First-principles data

Within PBE+U, spinel CoNi2O4 (Fd-3m) is found to have a largest atomic spin magnetic moment of 3.080 Bohr magnetons.
Within optB88-vdW, ordered GaP0.5Sb0.5 (P-4m2, No. 115) is found to have an elastic constant C44 of 42.23 GPa, a ν (Hill average) of 0.233, a Vickers hardness predicted by an empirical model of 5.185 GPa, a longitudinal wave velocity of the polycrystalline aggregate of 4.569 km/s, a transverse acoustic velocity vT in polycrystalline form of 2.697 km/s and a Debye temperature from elastic constants of 301.5 K.
delafossite copper tantalum nitride (R-3m, No. 166) (+2.4% biaxial strain in the (0001) plane, other dimensions held) was studied in DFT (PBE), where its calculated minimum direct band gap equals 0.869 eV.
Within DFT (PBE), rhombohedral perovskite potassium niobium oxide (remark: without LO-TO splitting) is found to have a highest optical phonon frequency at Γ of 586 cm^-1. In the lab, KNbO3 (R3m) shows a highest zone-centre phonon of 600 cm⁻¹ (A1(TO) frequency).
PdNi3Ge2Si2 (Pm, No. 6) (at 7.5 GPa) was studied in DFT (PBEsol), where its lattice parameter a equals 5.432 Å, its cell length b equals 3.242 Å, its lattice parameter c equals 5.741 Å, its calculated density equals 7.948 g/cm3, its mean NN distance equals 2.314 Å and its d_min(Pd–first shell) equals 2.421 Å.
Within r2SCAN meta-GGA, MoAg (Cmmm, No. 65) (-2.4% biaxial strain in the (100) plane) (remark: doubtful) is found to have an E(ε) − E(0) of 3.244 meV per atom.
boron arsenide (BAs) (P-6m2, No. 187) was studied in MACE-MPA-0 (machine-learned potential) (remark: doubtful: it includes the strain energy of another functional's geometry), where its E_form equals 0.41 eV per atom.
Within optB88-vdW, a freestanding sheet of ordered CuSe0.5Te0.5 is found to have a N(E) within ~0.2 eV of EF of 0.558 states/eV per atom.
Within DFT (PBE), pyrite-type SnO2 (Pa-3) (at 8 GPa) (remark: doubtful) is found to have a harmonic average of the effective mass of holes over crystal directions of 2.143 m_0.
Ba2OS (R-3m, No. 166) was studied in PBE+D3(BJ), where its mean atomic volume equals 27.0 A^3/atom.
In2GaAlN4 (Cm) was studied in HSE06 hybrid DFT, where its calculated minimum direct band gap equals 1.835 eV.
ordered Ga0.25Al0.75N (P-43m, No. 215) was studied in r2SCAN meta-GGA, where its me* equals 0.45 m_0.
SnSi2Ge3 (P3m1) (+0.5% biaxial strain in the (0001) plane) was studied in r2SCAN+rVV10 (remark: doubtful: the gap is so narrow that the bands may be crossed or inverted), where its calculated energy band gap equals 0.07 eV.
In3GaSe2S2 (P3m1, No. 156) (-1.5% biaxial strain in the (0001) plane) was studied in PBE+D3(BJ), where its calculated minimum direct band gap equals 0.892 eV.
alpha-quartz SiO2 (P3221) was studied in PBE+D3(BJ) (remark: doubtful), where its harmonic average of the effective mass of holes over crystal directions equals 3.083 m_0.
Within DFT (PBE), NbSiC2 (P-4m2, No. 115) is found to have an E_form of 0.21 eV per atom.
ordered WS1.5Se0.5 (P3m1, No. 156) was studied in LDA (VWN), where its calculated energy band gap equals 0.75 eV.
Within DFT (PBE), Sr2ZrCAs4 (C2/m, No. 12) is found to have a N(E) within ~0.2 eV of EF of 0.509 states/eV per atom.
Within DFT-LDA, HgZn2PBi (P4mm, No. 99) is found to have a mean atomic volume of 23.1 A^3/atom.
Within r2SCAN meta-GGA, BiAlO3 (R3m, No. 160) (+2.4% biaxial strain in the (0001) plane, other dimensions held) is found to have a mean NN distance of 1.955 Å.
trigonal LN was studied in PBE0@PBE, where its calculated energy band gap equals 6.16 eV. As measured, LiNbO3 (R3c) has an optical gap of 3.8 eV (single crystal, approximate, absorption edge at 330 nm).
Within PBE+D3(BJ), SnGeGaSb3Te8 (Pm, No. 6) is found to have a mean atomic volume of 28.9 A^3/atom.
Within rev-vdW-DF2, NbMoS3Se (P3m1, No. 156) (remark: doubtful: it includes the strain energy of another functional's geometry) is found to have an E_form of -0.99 eV per atom.
MoSeTe (P-6m2, No. 187) was studied in PBE0@PBE, where its calculated energy band gap equals 1.71 eV.